Within GGA-PBEsol, the GaIn2Na(212) surface in P4/mmm, tetragonal is found to have a work function of 3.6 eV.

Within r²SCAN, Cd2MgTe3 in Cmc21, orthorhombic is found to have a formation energy of -0.7 eV per atom.

the antiferrodistortive strontium titanium oxide(100) surface was studied in r²SCAN+U, where its ionization potential equals 6.5 eV. In experiments on SrTiO3 (cubic perovskite, Pm-3m), the ionisation energy is 7.5 eV ((001) face, photoelectron spectroscopy).

Al2MgGeN4 in Pmn21, orthorhombic (temperature: 300, bands: hse06, carriers: holes, doping: 19) was studied in strained cells' stresses (r²SCAN), where its longitudinal modulus, as AMSET was given it equals 332 GPa.

Within r²SCAN, Cu2AgPS4 in Pmn21, orthorhombic is found to have a lattice thermal conductivity along a at 300 K by the Boltzmann equation in r2SCAN of 1.27 W/(m K), a lattice thermal conductivity along b at 300 K by the Boltzmann equation in r2SCAN of 1.14 W/(m K), a lattice thermal conductivity along c at 300 K by the Boltzmann equation in r2SCAN of 1.33 W/(m K), a free path beyond which half of the heat is carried at 300 K by the Boltzmann equation in r2SCAN of 67.2 nm, a mean lattice thermal conductivity with one isotope of each element at 300 K by the Boltzmann equation in r2SCAN of 1.25 W/(m K) and a share of the heat-carrying phonons' scattering that is by four-phonon collisions at 300 K by the Boltzmann equation in r2SCAN of 20.8 %.

GdCr3(BO3)4 in R32 was studied in r²SCAN+U, where its theoretical band gap equals 3.2 eV.

Within r²SCAN, γ2-Zn3Au is found to have a bulk modulus of 117 GPa.

Within phonons at Γ and the response to a field (r²SCAN+rVV10), SbAsTe3 in C2/m, monoclinic (temperature: 900, bands: hse06, carriers: holes, doping: 19) is found to have a static permittivity, as AMSET was given it of 99.6 and a polar phonon's effective energy of 15 meV.

Within r²SCAN, GaZnON in Pmc21, orthorhombic is found to have a lattice thermal conductivity in its best direction at 300 K by the Boltzmann equation in r2SCAN of 43.23 W/(m K).

PbAl2O7B2 in R32, rhombohedral was studied in HSE06, where its lattice thermal conductivity along a at 300 K by the Boltzmann equation in HSE06 equals 2.36 W/(m K), its lattice thermal conductivity along b at 300 K by the Boltzmann equation in HSE06 equals 2.36 W/(m K), its lattice thermal conductivity along c at 300 K by the Boltzmann equation in HSE06 equals 1.50 W/(m K), its free path beyond which half of the heat is carried at 300 K by the Boltzmann equation in HSE06 equals 3.0 nm, its mean lattice thermal conductivity with one isotope of each element at 300 K by the Boltzmann equation in HSE06 equals 2.08 W/(m K) and its share of the heat-carrying phonons' scattering that is by four-phonon collisions at 300 K by the Boltzmann equation in HSE06 equals 30.0 %.

Within r²SCAN, MnIrO4 in Cmmm is found to have a volume of 10 Å³ per atom.

Within G0W0@r²SCAN, barium antimonate in P-31m, trigonal (start: r²SCAN) is found to have a least direct gap by G0W0 from r2SCAN of 5.88 eV and an excess of the least direct gap over the band gap by G0W0 from r2SCAN of 0.12 eV.

Within r²SCAN, GaNb4C3 in P63/mmc, hexagonal is found to have a volume of 13 Å³ per atom.

Within HSE06, In2GeSe in I-42d, tetragonal is found to have a theoretical band gap of 0.4 eV.

the ReO3-type aluminum trifluoride(110) surface was studied in r²SCAN, where its surface energy equals 1.0 J/m².

VSiO3 in R-3, rhombohedral was studied in r²SCAN+U, where its largest atomic moment equals 2.13 μB, its magnetisation equals 0.00 T and its lead of parallel spins over the best other order equals -340 meV per magnetic atom.

Within r²SCAN+U, ZnMnGeO4 in Pnma is found to have a largest atomic moment of 4.24 μB, a magnetisation of 0.00 T and a lead of parallel spins over the best other order of -15 meV per magnetic atom.

Within r²SCAN, the Ga3RhSc(211) surface in Pm-3m, cubic is found to have a surface energy of 1.4 J/m².

ordered Cd0.25Zn0.75Te in I-42m, tetragonal was studied in r²SCAN, where its shear modulus equals 22 GPa and its Young's modulus equals 56 GPa.

AlNb4C2 in Cmcm, orthorhombic was studied in r²SCAN, where its resistivity at 300 K of a square wire 8 nm wide in r2SCAN, with any correction for spin-orbit coupling equals 36.6 μΩ cm, its Drude lifetime of the electrons at 300 K in r2SCAN, with any correction for spin-orbit coupling equals 10.8 fs, its phonon-limited resistivity at 77 K by Ziman's formula in r2SCAN, with any correction for spin-orbit coupling equals 4.36 μΩ cm, its plasma energy in r2SCAN, with any correction for spin-orbit coupling equals 3.38 eV, its rise of the phonon-limited resistivity with temperature at 300 K equals 0.412 % per K and its ratio of the highest to the lowest resistivity by direction in r2SCAN, with any correction for spin-orbit coupling equals 2.75.

Within r²SCAN, mercury(II) molybdate in C2/c, monoclinic is found to have a net magnetic moment of 0.0 μB per atom.

SrCa2Si2As4 in C2/c was studied in HSE06, where its theoretical least direct gap equals 1.50 eV.

Within r²SCAN, CdSb2O6 in P-31m, trigonal is found to have a shear modulus of 54 GPa and a Young's modulus of 143 GPa.

Within HSE06, MgNa2SiO4 in Pc, monoclinic is found to have a theoretical least direct gap of 5.69 eV, a density of 2.66 g/cm³ and an energy above competing phases of -17 meV/atom.

Within r²SCAN0, of the electrons alone, at long wavelengths, Ag7Hf6F31 in R-3 is found to have a birefringence of 0.005 and a refractive index of 1.609.

Within r²SCAN, ordered Sc1.5Ga0.5N in P63/mmc, hexagonal is found to have a density of 4.52 g/cm³, an energy above competing phases of 39 meV/atom, a cohesive energy of 5.73 eV/atom and a states at Fermi level of 0.32 per eV per atom.

Within r²SCAN, orthorhombic barium indate is found to have a theoretical least direct gap of 1.40 eV. In experiments on Ba2In2O5 (Ima2), the optical gap is 2.94 eV (at an unstated temperature, by diffuse reflectance spectroscopy, on a polycrystal).

Sr2Ag3In in Cm was studied in r²SCAN, where its density equals 6.39 g/cm³, its energy above competing phases equals 30 meV/atom, its cohesive energy equals 2.78 eV/atom and its states at Fermi level equals 0.63 per eV per atom.

PtCa4O6 in R-3c, rhombohedral was studied in r²SCAN, where its volume equals 13 Å³ per atom. When PtCa4O6 (R-3c) is measured, the volume is 12.87 Å³/atom (296 K, diffraction).

magnesium scandium sulfide thiospinel was studied in r²SCAN+rVV10, where its volume equals 21 Å³ per atom. Measurements on it find a volume of 21.43 Å³/atom (diffraction).

Within r²SCAN, the (010) surface of ScHf3N in Pmn21 is found to have a work function of 3.4 eV.

I-Cu2WS4 in I-42m was studied in r²SCAN, static, by perturbation theory, where its largest static d for like polarisations equals 30.34 pm/V and its powder-averaged static d equals 22.21 pm/V.